Computed values

Within SevenNet-l3i5 (machine-learned potential), ZnGa2PbO6 in P-6m2, hexagonal is found to have a second-order elastic constant C11 of -126.7 GPa, a second-order elastic constant C12 of 547.4 GPa, a second-order elastic constant C13 of 110.3 GPa, a second-order elastic constant C33 of 160.6 GPa and a second-order elastic constant C44 of 29.63 GPa.
CsRbTeI6 in F-43m, cubic (+1.5% [001] uniaxial strain) was studied in PBEsol, where its theoretical direct band gap equals 1.482 eV.
In experiments on LaMnAsO (tetragonal, P4/nmm) at ambient pressure, the ordered moment is 3.34 μB (powder, for Mn, 2 K, neutron diffraction). LaMnAsO in P4/nmm, tetragonal (4 GPa) was studied in LDA, where its largest single-site spin moment (m_max) equals 2.814 μ_B.
Nb4C3Hf in P63/mmc, hexagonal (-3% equibiaxial strain in (0001)) was studied in PBEsol, where its unit-cell parameter a equals 3.029 angstrom, its lattice constant c equals 25.88 angstrom, its density equals 9.468 g cm⁻³, its average nearest-neighbor distance ⟨dNN⟩ equals 2.266 angstrom, its shortest Nb–neighbor distance in the first coordination shell equals 2.127 angstrom and its longest Nb–neighbour distance in the first coordination sphere equals 2.206 angstrom.
La2RuAlO6 in P4/mmm, tetragonal was studied in PBEsol, where its average DOS within approximately ±0.2 eV of the Fermi level equals 0.358 states/eV per atom.
K4ZnP2 in R-3m, rhombohedral was studied in r2SCAN+D3(BJ), where its theoretical energy gap equals 1.4 eV.
Zr2NbAl9 in C2/m, monoclinic was studied in r2SCAN, where its heat of formation equals -0.5 eV per atom.
Within PBE, Ni9Al3C in P4/mmm (+2.4% biaxial strain in the (001) plane, other dimensions held) is found to have an energy relative to the unstrained structure of 15.39 meV/atom and a mean in-plane normal stress in the tension-positive convention of 8.741 GPa.
lanthanum oxyiodide in P4/nmm, tetragonal was studied in PBEsol, where its hole effective mass mh* harmonically averaged over directions equals 0.654 m0.
Within PBE, LaNiSi in I41md, tetragonal is found to have a heat of formation of -0.7 eV per atom.
Within PW91, PtNi3 in Cmmm, orthorhombic is found to have a volume of 12 A^3/atom.
Measurements on CdS (wurtzite, P63mc) find a band gap of 2.45 eV. Within PBEsol, rock-salt cadmium sulfide (remark: doubtful: the gap is so narrow that the bands may be crossed or inverted) is found to have a theoretical direct band gap of 1.785 eV.
Within PBE, K2LuAgI6 in Fm-3m, cubic is found to have a theoretical energy gap of 2.1 eV.
Within PBE, tungsten trisulfide in Pm-3m, cubic is found to have an average DOS within approximately ±0.2 eV of the Fermi level of 0.640 states/eV per atom, a G_VRH of 45.25 GPa, a Hill-averaged Young's modulus of 117.8 GPa, a second-order elastic constant C11 of 227.7 GPa, a second-order elastic constant C12 of 34.78 GPa and a second-order elastic constant C44 of 25.77 GPa.
Ir2NiAgAl4 in Cmmm was studied in LDA, where its heat of formation equals -0.6 eV per atom.
In the lab, KNi2Se2 (I4/mmm) shows a volume of 20.49 Å³/atom (300 K, diffraction). Within PET-MAD-S 1.6 (machine-learned potential), ThCr2Si2-type KNi2Se2 is found to have a volume of 20 A^3/atom.